Simulation summary

r²SCAN+D3(BJ) run on GaAlTeSe (space group P3m1), Se_Ga^{×} (next to 1 Al and 3 Te), 48-site supercell, all Δμ = 0 relative to the elemental phases finished: defect formation energy = 1.8 eV
DFT-r2SCAN run on BNbO4 (space group F-43m), (110) surface, 8.1 Å film finished: ionization potential = 6.1 eV
r²SCAN+SOC run on Hf3Ge2 (space group P4/mbm), Sb_Hf (4-fold site), 1 out of 18 (remark: doubtful: it includes the strain energy of another functional's geometry) finished: substitution energy = 2.6 eV
DFT-r2SCAN run on CoIn6 (space group P4/mmm), Zn substituting for In (site 1 of 3), 1 in 24 finished: substitution energy = 0.3 eV
vdW-DF-C09 run on Zr2Ti3RuN6 (space group C2/m), (010) surface, 13.8 Å film finished: work function = 2.9 eV
mBEEF run on PtSeTe (space group P21/m), (010) surface, 5.9 Å film finished: density of states within about 0.2 eV of the Fermi level = 0.429 states/eV per atom
DFT-r2SCAN run on hafnium titanate (space group I41md) finished: bulk modulus = 226 GPa [observed: HfTiO4 (columbite-type (alpha-PbO2), disordered cations, Pbcn): bulk modulus 147 GPa (ceramic, 300 K, high-pressure x-ray diffraction)]
DFT-HSE06 run on V6WSi (space group Pm-3), Mo_V, 1 out of 24 finished: density of states within about 0.4 eV of the Fermi level = 0.570 states/eV per atom
DFT-r2SCAN run on PdSnSe2 (space group R-3m), (11-20) surface, 7.9 Å film finished: density of states within about 0.2 eV of the Fermi level = 0.574 states/eV per atom
SG4 run on Cs2PbZn2S4 (space group C2/m), (010) slab, slab thickness = 8.1 Å (remark: doubtful: it includes the strain energy of another functional's geometry) finished: surface energy = 0.3 J/m²
r²SCAN50 run on O1-nickel dioxide (space group P-3m1), Si_O, 1 out of 18 finished: calculated widest gap near the Fermi level = 4.982 eV, calculated gap between filled and empty levels = 4.982 eV
DFT-HSE06 run on CaPb2SnTe3S (space group Pm) finished: hole mass (harmonic mean over directions) = 0.152 m_e, energy of mixing from CaPb2SnTe4 and CaPb2SnS4 in the P2/m structure = 34.96 meV/atom